DFT results

| Compound | Space group | System | Functional | Remark | Result | experimental value |
|---|---|---|---|---|---|---|
| Ge$_{3}$Si$_{2}$C(11$\bar{2}$0) slab | #156 | 7.4 Å film | PBE+D3(BJ) | - | ionization potential (IP) 4.60 eV | - |
| ordered Mg$_{0.5}$Cd$_{0.5}$ZnSiO$_{4}$ | #5 | - | HSE06 | doubtful: it includes the strain energy of another functional's geometry | E$_{mix}$ (ref. CdZnSiO$_{4}$ and MgZnSiO$_{4}$, both I212121) 13.68 meV atom⁻¹ | - |
| AlCu(11$\bar{2}$0) slab | #187 | 13.8 Å film | LDA | - | mean density of states in a window of roughly ±0.2 eV centred on E$_{F}$ 0.247 states/eV per atom | - |
| Ge7SeTe6 | R3 | neutral Ge-on-Te antisite (site 2 of 2), 28-atom cell, from the pure elements | r2SCAN | doubtful | ΔE$_{f}$ 1.53 eV | - |
| Ni$_{6}$Al$_{2}$In$_{7}$ | #146 | - | PBEsol | - | mean density of states in a window of roughly ±0.4 eV centred on E$_{F}$ 0.351 states/eV per atom | - |
| ordered SnS$_{0.5}$Se$_{0.5}$(11$\bar{2}$0) slab | #166 | 10.5 Å film | PBE | - | ⟨d$_{NN}$⟩ 2.803 Å; z$_{max}$ − z$_{min}$ of the slab's atomic positions 8.317 Å; min. internuclear distance 2.725 Å | - |
| ZrGeSi$_{4}$N$_{8}$ | #6 | - | GFN1-xTB (tight binding) | - | cell volume per atom 12.0 Å3/atom | - |
| γ-nickel(111) slab | - | 5.9 Å film | revPBE | - | theoretical band gap E$_{g}$ 0.00 eV | bulk Ni (Fm-3m): band gap 0 eV (a metal, no gap) |
| gamma-TeO2 | P212121 | (010) surface, 10.2 Å film | SevenNet-0+D3(BJ) (machine-learned potential) | - | surface energy σ 0.53 J/m² | - |
| Pb$_{5}$SnSe$_{6}$(010) slab | #12 | 12.9 Å film | PBE+rVV10L | - | CBM depth below vacuum 3.80 eV | - |
| LiBi | P4/mmm | - | optB86b-vdW | - | mean density of states in a window of roughly ±0.2 eV centred on E$_{F}$ 0.330 states/eV per atom; Fermi-surface average of v$_{F}$ 13.04 10⁵ m/s | - |
| In$_{3}$P$_{2}$As(100) slab | #119 | 4.2 Å film | HSE06@PBE | - | ionization potential (IP) 5.56 eV | - |
| Zr$_{3}$MoC$_{4}$ | #12 | - | PBEsol | - | heat of formation -0.72 eV per atom | - |
| wurtzite GaAs | P63mc | (11-20) surface, 4.1 Å film | PBE | - | ⟨d$_{NN}$⟩ 2.437 Å; z$_{max}$ − z$_{min}$ of the slab's atomic positions 2.492 Å; min. internuclear distance 2.437 Å | - |
| Ba2ZrTiO6 | Fm-3m | neutral Zr vacancy, 40-atom cell | r2SCAN | - | average outward relaxation of the first-neighbor shell around the defect 0.113 Å; maximum change in position of a host atom 0.118 Å | - |
| ordered Hf$_{0.5}$Zr$_{0.5}$NCl | #12 | nanosheet, 1 layer | rev-vdW-DF2 | - | reciprocal of the direction-averaged inverse hole effective mass 8.183 m₀ | - |
| Ti$_{4}$CN$_{3}$ | #65 | point defect $\mathrm{V_{N}}$ (q = 0) (site 1 of 2), 32-atom cell, from the pure elements | PET-OMAD-S (machine-learned potential) | - | ΔE$_{f}$ 2.88 eV | - |
| ordered Al$_{0.75}$Ga$_{0.25}$P | #215 | - | PBE0 | doubtful: it includes the strain energy of another functional's geometry | E$_{mix}$ (ref. AlP and GaP, both F$\bar{4}$3m) 1.981 meV atom⁻¹ | - |
| GaAl$_{2}$P$_{3}$(100) slab | #119 | 5.8 Å film | PBE+D3 | - | ionization potential (IP) 5.38 eV | - |
| orthorhombic perovskite sodium antimonate(100) slab | - | 8.2 Å film | HSE06@PBE | - | CBM depth below vacuum 4.95 eV | - |
| ordered Mg$_{0.75}$Zn$_{0.25}$O | #11 | point defect $\mathrm{N_{O}}$ (next to 3 Mg and 3 Zn), 1 in 16 | PBE | - | ΔE$_{sub}$ 5.03 eV | - |
| ordered PbS$_{0.5}$Te$_{0.5}$(11$\bar{2}$0) slab | #166 | 8.7 Å film | HSE06 | - | ionization potential (IP) 5.04 eV | - |
| AgAl3 | C2/m | Cd substituting for Ag, 1 in 9 | r2SCAN | doubtful: it includes the strain energy of another functional's geometry | ΔE$_{sub}$ 0.42 eV | - |
| rhombohedral bismuth triiodide | #148 | - | HSE06@PBE | - | theoretical band gap E$_{g}$ 3.04 eV | band gap 1.69 eV (optical absorption) |